{"formula": "cubic ScAl", "sg": "Fd3̄m, #227", "xc": "WC", "remark": "doubtful", "density of states within about 0.2 eV of the Fermi level [states/eV per atom]": 1.250}
{"formula": "TbMn6Sn6", "sg": "P6/mmm", "xc": "PBE", "volume [Å³/atom]": 18, "experiment": "volume = 18.38 Å³/atom (diffraction)"}